DFT results

Crystal; Space group; System; Theory; Remark; Result; experimental value
Ta3Al5; Pmmm, No. 47; +2% biaxial strain in the (001) plane, other dimensions held; GGA-PBE; -; "average distance from each atom to its closest neighbor 2.807 Å; minimum first-shell coordination distance d_min of Al 2.772 Å; maximum first-shell bond length around aluminum 3.035 Å"; -
Si5Ge3Sn2; R3m, No. 160; -; GGA-PBE; -; formation energy 0.11 eV atom⁻¹; -
Cr3Se4; -; free-standing 2D crystal; GGA-PBEsol; -; "density of states within about 0.2 eV of the Fermi energy 0.456 states/eV per atom; spin polarization near the Fermi level 93.03 %; largest atomic spin magnetic moment 3.285 μ_B"; -
V6AlSiC4; P-6m2, No. 187; -; PET-OMat-S (machine-learned potential); -; minimum optical phonon frequency ω_min at the Γ point (imaginary modes negative) 87.66 1/cm; -
TiSiO4; I4_1md, No. 109; -0.75% biaxial strain in the (100) plane; GLLB-SC; doubtful; conduction-band effective mass 2.87 m0; -
PdCu7; Pmm2, No. 25; -; GGA-PBEsol; -; atomic volume 11.9 Å³ per atom; -
rutile GeO2; -; -; DFT-LDA; -; E − E(P3221) -201.8 meV per atom; -
Co3Al; P-6m2, No. 187; -; MACE-MPA-0 (machine-learned potential); -; atomic volume 11.7 Å³ per atom; -
TiZrO4; Cmmm, No. 65; at 5 GPa; GGA-PBEsol; -; "length of lattice vector a 6.646 Å; cell length b 6.586 Å; c lattice constant 3.094 Å; theoretical density 4.981 g/cm³; average distance from each atom to its closest neighbor 1.970 Å; average Zr-site bond length (6 nearest neighbors) 2.068 Å"; TiZrO4 (orthorhombic, Pbcn) at ambient pressure: density = 5.15 g/cm³ (theoretical density from unit cell)
CsKBr2; P-3m1, No. 164; -0.75% biaxial strain in the (0001) plane; GGA-PBEsol; -; "ΔE vs. the undeformed cell 0.372 meV per atom; mean in-plane stress (negative in compression) -0.168 GPa"; -
w-BN; P63mc; +2% biaxial strain in the (10-10) plane, other dimensions held; GFN1-xTB (tight binding); without LO-TO splitting; highest Γ-point phonon frequency 1008 1/cm; unstrained BN (hexagonal, AA' stacking, P63/mmc): highest zone-centre phonon = 1367 cm⁻¹ (infrared spectroscopy)
hcp Ti; -; +1.6% biaxial strain in the (0001) plane; MEAM (force field); without LO-TO splitting; highest Γ-point phonon frequency 255 1/cm; -
Hg3S2Te; I4/mmm; -; HSE03; -; calculated band gap Eg 0.00 eV; -
MgZnO2; P3m1; -2% biaxial strain in the (10-10) plane; r2SCAN+D4; -; "one-third of the trace of the high-frequency dielectric tensor 3.706; long-wavelength refractive index n∞ averaged over polarisation directions 1.925"; -
Sr2Zr2OSe5; Amm2, No. 38; at 4.5 GPa; GGA-PBE; -; "maximum first-shell bond length around strontium 3.513 Å; relative volume change -11.23 %"; -
SnSi3Ge4; Pmm2; +2% biaxial strain in the (001) plane; PBE0@PBE; doubtful: the step to a band edge, which was taken from another method's bands, may not hold here; calculated band gap Eg 1.17 eV; -